Simulation summary

K₃BaCu₇S₆ (space group C2/m, No. 12); r²SCAN shifted to the HSE06 gap; long-wavelength refractive index: 2.50; optical permittivity ε_opt: 6.26; refractive index n (λ = 589 nm): 2.80; long-wavelength refractive-index anisotropy: 0.268; double refraction for 589 nm light: 0.424; threshold energy for direct absorption of 1 per micrometer: 1.16 eV
Rb3Na2RhF9 (space group P-3m1); r2SCAN meta-GGA; average Rb Bader charge: 0.90 e; average Na Bader charge: 0.90 e; average Rh Bader charge: 2.01 e; average F Bader charge: -0.72 e
TiRhCuIn (space group F4̄3m, No. 216); r2SCAN meta-GGA; plasma frequency: 3.78 eV; root-mean-square Fermi velocity: 3.28 ×10⁵ m/s; ρλ: 11.4 ×10⁻¹⁶ Ω m²
Cs2VAt5 (space group Fmm2); r²SCAN+rVV10; enthalpy of formation: -0.99 eV atom⁻¹
C₁₆H₁₄O₆Zn (space group P2₁, No. 4); r²SCAN+rVV10; electron effective mass parallel to the layers: 9.8 m_0; DOS effective mass md* of the conduction band: 7.8 m_0; CB effective density of states at 300 K: 5.5e+20 cm⁻³; energy difference between the first and second conduction bands: 0.00 eV; effective mass of holes: 15 m_0; effective mass of holes within the layers: 30 m_0
CsGaAl₂Cl₈ (space group R3̄, No. 148); r²SCAN+rVV10; volume: 28.9 Å³/atom
SrCoTeO₆ (space group C2, No. 5); r²SCAN+U; number of 3d electrons per cobalt atom in filled states: 6.9; occupied Co 3d band center relative to the valence band maximum: -3.19 eV; number of 5s electrons per tellurium atom in filled states: 0.7; occupied Te 5s band center relative to the valence band maximum: -9.02 eV; number of 5p electrons per tellurium atom in filled states: 1.2; occupied Te 5p band center relative to the valence band maximum: -5.08 eV
Sr₂CaPd₄In₃ (space group P4̄m2, No. 115); r2SCAN meta-GGA; density of states at the Fermi level: 0.57 per eV per atom
Ba4Ru3O10 (space group Cmce); r2SCAN meta-GGA; ∂Eg/∂p: -1.4 meV/GPa; calculated bandgap volume deformation potential αV: 0.15 eV; calculated aV (lowest direct gap): 0.19 eV; fractional change in magnetic moment per fractional change in volume: 0.79; bulk modulus of elasticity: 108 GPa; vs measured: bulk modulus = 113.3 GPa (X-ray diffraction to 5.4 GPa)
Ba2AgZn6Al (space group C2/m); r2SCAN meta-GGA; bulk elastic modulus: 48 GPa
Na₃PaNp₃S₈ (space group R3̄m, No. 166); r2SCAN meta-GGA; spontaneous magnetization: 0.39 T
ScNi₅Si₂ (space group Immm, No. 71); r2SCAN meta-GGA; interband imaginary permittivity ε″ at 3 eV: 11; interband imaginary permittivity ε″ at 5 eV: 7.6
Cr₂UO₆ (space group P3̄1m, No. 162); r²SCAN+U; C11: 329 GPa; C12: 158 GPa; C13: 176 GPa; C33: 292 GPa; C44: 112 GPa; C15: -8.2 GPa
NiRhIr (space group I4mm, No. 107); r2SCAN meta-GGA; density of states at the Fermi energy including spin-orbit interaction: 1.19 per eV per atom; cohesive energy including spin-orbit coupling: 5.37 eV atom⁻¹
Hf₃ZrSb₂P₂ (space group P3m1, No. 156); r2SCAN meta-GGA; electric field gradient (EFG) Vzz at zirconium nuclei: -1.63 ×10²¹ V/m²; EFG asymmetry (Zr): 0.00; absolute value of the nuclear quadrupole coupling constant of zirconium: 6.94 MHz; highest NQR transition frequency for Zr: 2.08 MHz
CsKLiCl₃ (space group Cmcm, No. 63); r²SCAN+rVV10; DOS effective mass md* of the conduction band: 0.46 m_0; CB effective density of states at 300 K: 7.8e+18 cm⁻³; energy difference between the first and second conduction bands: 0.86 eV; effective mass of holes: 5.6 m_0; mh* (DOS): 6.9 m_0; hole effective density of states (Nv) at 300 K: 4.6e+20 cm⁻³